CaRh$_{2}$ (Fd-3m) by r2SCAN => lattice parameter a 7.512 Å, theoretical density 7.705 g/cm³, average nearest-neighbor distance ⟨d$_{NN}$⟩ 2.809 Å [measured: a = 7.525 Å (experimental value quoted from Wood and Compton)]
TiCu$_{3}$Al$_{8}$ (C222), at a pressure of 3 GPa by r2SCAN => lattice parameter a 4.964 Å, lattice constant b 8.841 Å, c-axis lattice parameter 8.223 Å, theoretical density 4.181 g/cm³, average nearest-neighbor distance ⟨d$_{NN}$⟩ 2.524 Å, shortest Ti nearest-neighbour distance 2.482 Å